{"formula": "trigonal cadmium manganese sulfide CdMnS2", "sg": "P3m1", "xc": "SevenNet-0 (machine-learned potential)", "energy of formation [eV/atom]": -0.6}
{"formula": "cadmium chloride CdCl2", "case": "2D slab, bilayer, 180° twist, Cl on top of Cl", "xc": "SCAN", "electron affinity [eV]": 4.0}
{"formula": "tetragonal GeSi2", "sg": "I41/amd", "xc": "PBEsol", "bulk modulus [GPa]": 86}
{"formula": "B2 RbCl", "xc": "PBE", "bulk modulus [GPa]": 17, "experimental value": "bulk modulus = 19.9 GPa (extrapolated to zero pressure, where this structure is unstable, at 300 K, by x-ray diffraction under compression, on a polycrystal)"}